First-principles data

According to HSEsol, α-NaFeO2-type HfSrN2 in R-3m has a cell volume per atom of 13.9 A^3/atom.
At the r2SCAN meta-GGA level, ZrNbN2 in R-3m shows a cell volume per atom of 11.4 A^3/atom.
According to r2SCAN meta-GGA, AuBaO2 in C2/m has a cell volume per atom of 18.1 A^3/atom.
At the r²SCAN+rVV10 level, 2H-CuYO2 in P63/mmc shows a cell volume per atom of 15.2 A^3/atom.
At the r2SCAN meta-GGA level, cubic Hf3N4 in I-43d shows a cell volume per atom of 10.8 A^3/atom. Measurements on it find a volume of 10.75 Å³/atom (diffraction).
At the r2SCAN meta-GGA level, Sn2Ti6N in P-3m1 shows a cell volume per atom of 16.2 A^3/atom.
According to HSE06 hybrid DFT, V2Si2O7 in Fd-3m has a cell volume per atom of 8.6 A^3/atom.
According to r²SCAN+rVV10, TiAsTe in Immm has a cell volume per atom of 20.1 A^3/atom. Experimentally, TiAsTe (Immm) has a volume of 20.00 Å³/atom (153 K, diffraction).
According to r²SCAN+U, Ba2MnO6H6 in P21/c has a cell volume per atom of 11.0 A^3/atom. In experiments on it, the volume is 11.10 Å³/atom (298 K, diffraction).
According to r²SCAN+rVV10, CaGe2O3 in Pnma has a cell volume per atom of 16.0 A^3/atom.
According to r2SCAN meta-GGA, Dy2Ti2O7 in Fd-3m has a cell volume per atom of 11.7 A^3/atom.
According to r²SCAN+rVV10, ordered In0.875Al0.125P in F-43m has a cell volume per atom of 24.8 A^3/atom.
According to r2SCAN meta-GGA, Ag4Zn3 in I4/mmm has a cell volume per atom of 15.8 A^3/atom.
According to r2SCAN meta-GGA, CoFeHo in Imma has a cell volume per atom of 15.7 A^3/atom.
At the HSE06 hybrid DFT level, ordered Mg0.5Cd0.5Se in P-4m2 shows a cell volume per atom of 27.6 A^3/atom.
At the r2SCAN meta-GGA level, YMnSi in P4/nmm shows a cell volume per atom of 19.3 A^3/atom.
At the r²SCAN+rVV10 level, RbCrSnS4 in Pm shows a cell volume per atom of 25.3 A^3/atom.
At the r2SCAN meta-GGA level, SnAg6Mg in P4/mmm shows a cell volume per atom of 18.1 A^3/atom.
According to r2SCAN meta-GGA, Sc2Ti3Si4 in P21/c has a cell volume per atom of 16.4 A^3/atom.
At the r2SCAN meta-GGA level, Pb3GeO5 in P21 shows a cell volume per atom of 17.2 A^3/atom. Measurements on it find a volume of 16.69 Å³/atom (diffraction).
According to r²SCAN+U, ziesite (copper pyrovanadate) has a cell volume per atom of 13.3 A^3/atom. In experiments on it, the volume is 13.30 Å³/atom (diffraction).
According to r2SCAN meta-GGA, dihafnium selenide (Hf2Se) in P-3m1 has a cell volume per atom of 21.0 A^3/atom.
At the r²SCAN+rVV10 level, antiperovskite SnLa3C shows a cell volume per atom of 28.1 A^3/atom.
At the r2SCAN meta-GGA level, Y5Si2Sb2 in Cmce shows a cell volume per atom of 26.1 A^3/atom.